Mg$_{2}$HfTiO$_{6}$ [#123] | r2SCAN meta-GGA (remark: doubtful) | hole effective mass m$_{h}$* harmonically averaged over directions 1.585 mₑ
CaMg$_{14}$Nb [#187], +0.8% biaxial strain in the (0001) plane | DFT (PBEsol) | out-of-plane strain ε$_{⊥}$ for the (0001) orientation -0.306 %
α-trimagnesium dibismuthide [#164] | PET-OMat-S (machine-learned potential) | G$_{H}$ 12.38 GPa | E$_{Hill}$ 33.56 GPa | c$_{11}$ 56.03 GPa | c$_{12}$ 37.70 GPa | c$_{13}$ 23.96 GPa | c$_{33}$ 64.33 GPa; vs measured: shear modulus 13.4 GPa (resonant ultrasound spectroscopy), Young's modulus 36 GPa (by resonant ultrasound spectroscopy)
titanium(IV) oxide (TiO$_{2}$) [#137] | WC | volume per atom 9.7 Å3/atom; vs measured: TiO2 (P42/mnm): volume 10.39 Å³/atom (diffraction)